DFT results

We ran Hartree-Fock on NaSbSe$_{2}$ in No. 166 (+1.5% biaxial strain in the (11-20) plane) and found that its energy relative to the unstrained structure is 2.983 meV/atom and its average in-plane stress (σ$_{xx}$ + σ$_{yy}$)/2 (tensile > 0) is 1.121 GPa.
We ran r²SCAN+D3(BJ) on Au$_{2}$P$_{2}$Se$_{3}$S in No. 8 and found that its formation energy from the elements is -0.1 eV per atom.
When MgZnTe$_{2}$ in No. 26 (-2.4% biaxial strain in the (100) plane) is calculated with OFR2, the energy relative to the unstrained structure is 7.186 meV/atom and the average in-plane stress (σ$_{xx}$ + σ$_{yy}$)/2 (tensile > 0) is -1.733 GPa.
We ran GGA-PBEsol on TiV$_{2}$N in No. 129 and found that its lowest zone-center optical phonon frequency (negative if imaginary) is 118.8 1/cm.
When two-layer pseudowollastonite (calcium metasilicate) (+2.4% uniaxial strain along [001]) is calculated with rigid-ion Morse (force field), the average volume per atom is 13 Å^3/atom. Measurements on unstrained CaSiO3 (C2/c) find a volume of 13.27 Å³/atom (diffraction).
We ran Stillinger-Weber (force field) on CdZn$_{2}$S$_{2}$Se in No. 21 (remark: doubtful: it relaxed to a cell whose proportions differ from the given one's by over 8%) and found that its average volume per atom is 21 Å^3/atom.
We ran rev-vdW-DF2 on Pb4CGe3 in P-4m2 and found that its average volume per atom is 30 Å^3/atom.
When Mg4PAsI2 in P2/m is calculated with GGA-PBEsol, the B$_{0}$ is 45 GPa.
We ran HSE on MgBe2SeS2 in Cc (-1.2% uniaxial strain along [001]) and found that its calculated energy gap is 3.7 eV.
We ran r²SCAN on CaIrPd in No. 74 and found that its DOS within ~0.2 eV of E$_{F}$ is 0.516 states/eV per atom, its unscreened plasma energy averaged over polarisation directions is 4.520 eV and its direction-averaged ρλ is 14.37 10⁻¹⁶ Ω m².
We ran r²SCAN on V$_{6}$MoW$_{3}$ in No. 38 and found that its DOS within ~0.2 eV of E$_{F}$ is 0.975 states/eV per atom.
When Ga3PAsSb in Imm2 is calculated with r²SCAN, the formation energy from the elements is -0.4 eV per atom.
When NaAl$_{2}$BiO$_{6}$ in No. 146 is calculated with r²SCAN+D3(BJ)-ATM (remark: doubtful), the ⟨ε$_{∞}$⟩ is 4.463 and the directionally averaged long-wavelength refractive index is 2.113.
When Rh$_{2}$In$_{3}$ in No. 164 (-2.4% uniaxial strain along [0001], other dimensions held) is calculated with HISS, the calculated energy gap is 0.0 eV.
When LuLi$_{2}$GaS$_{4}$ in No. 82 is calculated with HSE (remark: without LO-TO splitting), the ω$_{max}$(Γ) is 351 1/cm.
We ran vdW-DF3-opt2 on CaBi$_{2}$O$_{4}$ in No. 166 and found that its effective mass of electrons is 1.64 m₀.
When SrAg$_{5}$ in No. 216 (at 2 GPa) is calculated with GGA-PBEsol, the average volume per atom is 20 Å^3/atom. Experiment gives SrAg5 (P6/mmm) at ambient pressure a volume of 21.47 Å³/atom (diffraction).
We ran vdW-DF on InHfF$_{5}$ in No. 44 and found that its average volume per atom is 23 Å^3/atom.
We ran PET-MAD-S 1.6+D3(BJ) (machine-learned potential) on Bi$_{3}$ScSe$_{3}$Te$_{3}$ in No. 160 and found that its modulus of rigidity (Hill average) is 19.01 GPa, its Hill-averaged Young's modulus is 48.01 GPa, its single-crystal elastic constant C11 is 71.38 GPa, its single-crystal elastic constant C12 is 22.14 GPa, its single-crystal elastic constant C13 is 20.38 GPa and its single-crystal elastic constant C33 is 44.03 GPa.
We ran GGA-PBEsol on NaRa2O6Br in Fm-3m (-0.5% biaxial strain in the (001) plane) and found that its average volume per atom is 14 Å^3/atom.
When MgCd$_{5}$S$_{6}$ in No. 8 (-1.2% biaxial strain in the (010) plane) is calculated with r²SCAN, the average volume per atom is 25 Å^3/atom.
When CoNi$_{2}$Ga in No. 123 is calculated with vdW-DF-cx, the magnetic moment per atom is 0.5 μB per atom.
When CsSiS3 in P-1 is calculated with r²SCAN, the average volume per atom is 28 Å^3/atom.
We ran r²SCAN+SOC on Ta$_{3}$ZrW$_{2}$ in No. 123 (+2% uniaxial strain along [001]) and found that its average volume per atom is 18 Å^3/atom.
When Cs$_{2}$Zn$_{2}$AsSb in No. 187 is calculated with GAM, the single-crystal elastic constant C44 is 9.33 GPa, the Poisson's ratio ν$_{H}$ in the Hill approximation is 0.231, the longitudinal sound velocity v$_{l}$ (polycrystalline) is 2.952 km s⁻¹, the v$_{t}$ (polycrystal) is 1.746 km s⁻¹ and the Debye temperature derived from elastic moduli is 171.9 K.
We ran PET-OMAD-S+D3(BJ) (machine-learned potential) on YLu$_{2}$F$_{3}$Br$_{6}$ in No. 12 (+1% uniaxial strain along [001], other dimensions held) and found that its lowest zone-center optical phonon frequency (negative if imaginary) is 33.49 1/cm.
When Y$_{2}$CN$_{2}$O$_{2}$ in No. 164 (+6.75% shear strain between [11-20] and [1-100]) is calculated with r²SCAN, the static dielectric constant is 11.
We ran HSE06+D3(BJ) on Te4SbAs3I4 in Cm and found that its effective mass of electrons is 0.23 m₀.
We ran HSE on Fr$_{2}$RhF$_{5}$ in No. 123 (-1% biaxial strain in the (001) plane) and found that its calculated energy gap is 2.4 eV.
We ran HSE03 on NiAs-type SnCu in No. 194 (+2.4% biaxial strain in the (10-10) plane) and found that its average volume per atom is 19 Å^3/atom. Experiment gives unstrained SnCu (P63/mmc) a volume of 19.33 Å³/atom (diffraction).
We ran WC on SnSiO$_{4}$ in No. 65 (+3% biaxial strain in the (010) plane) and found that its calculated energy gap is 0.9 eV.
When CsAuTe in No. 63 is calculated with GGA-PBEsol, the average volume per atom is 41 Å^3/atom. Experimentally, CsAuTe (Pmma) has a volume of 39.55 Å³/atom (diffraction).